| Crystal | Symmetry | System | Functional | Remark | Result | expt. |
|---|---|---|---|---|---|---|
| monoclinic Au3CuAg2 | C2/m | +3% strain along the [010] axis, no transverse cell relaxation | r²SCAN | - | mean nearest-neighbour (NN) spacing 2.840 Å; shortest bond length from Au to its first coordination sphere 2.826 Å; distance from gold to the furthest atom in its first coordination sphere 2.944 Å | - |
| monoclinic Fe2Sb2O7 | C2/m | same cell size and shape as Fe2As2O7 | rev-vdW-DF2 | - | net spin moment 0.7 μ_B/atom | - |
| tetragonal Sr4ZnO5 | I4/mmm | - | PBEsol | - | shear modulus (VRH average) 55.22 GPa; Hill-averaged Young's modulus 137.9 GPa; elastic constant C11 161.7 GPa; elastic constant C12 58.92 GPa; elastic constant C13 51.24 GPa | - |
| In4BP2As3 | R3m | - | PET-OMat-S (machine-learned potential) | - | V/N 25 Å³/atom | - |
| L12 Ni3Co | Pm-3m | - | HSE06 | - | net spin moment 1.0 μ_B/atom | Co0.25Ni0.75 (alloy, fcc, Fm-3m): saturation moment per atom 0.876 μB (298 K) |
| ScZrSi4 | F-43m | - | r²SCAN | - | DOS near EF (about ±0.2 eV) 0.666 states/eV per atom; orientationally averaged unscreened plasma frequency 5.431 eV; orientation-averaged ρλ product 9.288 10⁻¹⁶ Ω m² | - |
| rhombohedral Hf2Mn3Ir | R-3m | biaxial ε∥ = -2%, (11-20) plane | SevenNet-0 (machine-learned potential) | not the ground state; doubtful: it relaxed to a cell whose proportions differ from the given one's by over 8% | V/N 15 Å³/atom | - |
| tetragonal MnRu3Sn8 | P422 | - | MACE-MPA-0 (machine-learned potential) | - | V/N 20 Å³/atom | - |
| rhombohedral ordered Sn0.2Si0.8C | R3m | - | PBEsol | doubtful | average lattice thermal conductivity at 300 K 129.3 W/m-K; lattice thermal conductivity κL along c at 300 K 47.30 W/m-K; lattice thermal conductivity (κxx + κyy + κzz)/3 at 300 K with one isotope per element 159.2 W/m-K | - |
| Y3MoRu4 | P4/mmm | - | PBEsol | - | incompressibility 149 GPa | - |
| V2GaC MAX phase | - | - | SevenNet-0 (machine-learned potential) | - | V/N 12 Å³/atom | - |
| orthorhombic ordered Mg0.4Cd0.6S | Imm2 | - | PBEsol | - | static dielectric constant ε0 8 | - |
| MgCeCo2P2 | P-3m1 | - | r²SCAN | - | incompressibility 136 GPa | - |
| monoclinic ordered MgSe0.75Te0.25 | Cm | ε_[010] = -0.5%, uniaxial | LMBJ | - | calculated direct band gap 3.180 eV | - |
| tetragonal Mo4Cu | I4/m | - | EAM (force field) | - | shear modulus (VRH average) 99.17 GPa; Hill-averaged Young's modulus 253.6 GPa; elastic constant C11 317.1 GPa; elastic constant C12 123.5 GPa; elastic constant C13 122.1 GPa; elastic constant C33 348.5 GPa | - |
| TiIrCdAl | F-43m | - | BLYP | - | V/N 17 Å³/atom | - |
| zircon-type YVO4 | - | biaxial ε∥ = -1.5%, (001) plane | PBEsol | - | static dielectric constant ε0 12 | unstrained YVO4 (I41/amd): static permittivity 9.9 (polycrystal, microwave dielectric measurement) |
| monoclinic Al4NPBi2 | Pm | - | PBEsol | - | V/N 22 Å³/atom | - |
| HfPbSe3Te | P3m1 | +2.4% biaxial strain in the (0001) plane, other dimensions held | r2SCAN+D3(BJ) | - | mean nearest-neighbour (NN) spacing 2.801 Å; shortest bond length from Se to its first coordination sphere 2.695 Å; distance from selenium to the furthest atom in its first coordination sphere 2.833 Å | - |
| orthorhombic ordered Cs0.5K0.5S | Imm2 | - | HSE06 | - | density 2.498 g cm⁻³; mean nearest-neighbour (NN) spacing 2.716 Å; lattice parameter along the a axis 4.990 Å; b 7.190 Å; unit cell dimension c 8.751 Å; ⟨dNN⟩ (K site, 6-fold coordination) 3.376 Å | - |
| cubic Ti6AuPd | Pm-3 | - | r²SCAN | - | room-temperature resistivity 57 micro-ohm cm | - |
| Ti5Cu3 | P-4m2 | - | HSE06 | - | DOS near EF (about ±0.2 eV) 0.518 states/eV per atom; spin polarization ratio near the Fermi energy -3.07 %; maximum local spin moment 1.159 μB | - |
| orthorhombic TlGaAl3As5 | Imm2 | - | B1WC | - | calculated bandgap 1.3 eV | - |
| monoclinic B8P5Sb3 | Pm | - | r²SCAN | - | density 4.534 g cm⁻³; mean nearest-neighbour (NN) spacing 2.009 Å; lattice parameter along the a axis 5.593 Å; b 3.374 Å; unit cell dimension c 11.77 Å; angle between the a and c axes of the conventional cell 90.01 deg | - |